HSE06 run on ordered Hf₀.₅Zr₀.₅O₂ (I4₁/a), neutral oxygen vacancy defect, calculated in a cell of 24 atoms finished: calculated widest gap near the Fermi level = 3.215 eV, calculated gap between filled and empty levels = 1.918 eV
WC run on MnPtSe₄, free-standing 2D crystal finished: largest spin moment on one atom = 3.033 μB
LDA run on Cu3Au-type MnNi₃, (111) facet, d_slab = 8.1 Å finished: density of states within about 0.2 eV of the Fermi level = 1.531 states/eV per atom, spin polarisation near the Fermi level = 0.03 %, largest spin moment on one atom = 3.247 μB
r²SCAN run on VTi3Si4 (Pmmm), Ta substituting for Ti (site 3 of 3), 1 in 12 (remark: doubtful: it includes the strain energy of another functional's geometry) finished: substitution energy = 0.7 eV
PBEsol run on ordered LiTa₀.₅Nb₀.₅O₃ (R3̄), (112̄0) facet, d_slab = 10.4 Å (remark: doubtful: the cells may differ in a second way, such as a distortion that only some of them made, so their differences needn't come from the stated change) finished: ionization potential = 6.7 eV
SCAN run on Y3InP4 (Pm-3m) finished: density of states within about 0.4 eV of the Fermi level = 0.181 states/eV per atom
PBEsol run on HfTiO4 (I41md), (110) surface, 4.7 Å film finished: surface energy = 1.0 J/m²
PBE+D3(BJ) run on δ-gallium selenide, free-standing 2D crystal, 3-layer finished: cleavage energy = 0.3 J/m²
SevenNet-0 (machine-learned potential) run on MgZn3Cd2O6 (Cm) finished: formation energy = -1.5 eV per atom
EAM (force field) run on CoCu (P6̄m2) finished: elastic constant C44 = 49.48 GPa
LDA run on HfTa₃Se₇O (Pmm2) (remark: doubtful: it includes the strain energy of another functional's geometry) finished: energy of mixing from HfTa3O8 and HfTa3Se8 in the Pmmm structure = 79.52 meV/atom
r²SCAN run on AuIn (P4/mmm), (110) facet, d_slab = 8.0 Å finished: density of states within about 0.2 eV of the Fermi level = 0.289 states/eV per atom
BLYP run on chalcopyrite zinc germanium phosphide (I4̄2d) finished: volume = 22 Å³ per atom [observed: volume 20.05 Å³/atom (diffraction)]
PBE run on ordered In₀.₂₅Ga₀.₂₅Al₀.₅Sb (P222), titanium atom occupying an aluminum lattice site (6-fold site), 1 in every 8 substituted finished: density of states within about 0.4 eV of the Fermi level = 0.438 states/eV per atom
rev-vdW-DF2 run on PdSeS (P2₁/c), neutral palladium antisite on the selenium site, supercell size: 24 atoms, reference: pure elements finished: formation energy = 1.1 eV
LDA run on Heusler TiRu₂Al, (110) facet, d_slab = 4.3 Å finished: density of states within about 0.2 eV of the Fermi level = 1.141 states/eV per atom
MACE-MPA-0 (machine-learned potential) run on ordered Cs₀.₅K₀.₅AgO (Immm) finished: formation energy = -0.9 eV per atom
HSE03 run on AgAlSSe (Cc), (010) facet, d_slab = 8.3 Å finished: calculated band gap = 2.5 eV
PBEsol run on La2InScO6 (R3) finished: volume = 14 Å³ per atom
r²SCAN run on TiNbGe₂ (Cmmm), (010) facet, d_slab = 4.7 Å (remark: doubtful: it includes the strain energy of another functional's geometry) finished: surface energy = 0.9 J/m²
PET-OMat-S (machine-learned potential) run on cesium cadmium bromide (P6₃/mmc) finished: volume = 38 Å³ per atom [observed: CsCdBr3 (P63mc): volume 34.87 Å³/atom (293 K, diffraction)]
PBE+D3(BJ) run on HfZr₂SnS₈ (Cm), free-standing 2D crystal, 1 layer thick finished: ionization potential = 6.5 eV
PBE run on orthorhombic tridymite (silica) (C222₁) finished: formation energy = -2.8 eV per atom [observed: SiO2 (α-quartz, P3121): formation enthalpy -911 kJ/mol (298 K)]
HSE06@PBE run on LiH₂OBr (Cmcm) finished: calculated band gap = 5.8 eV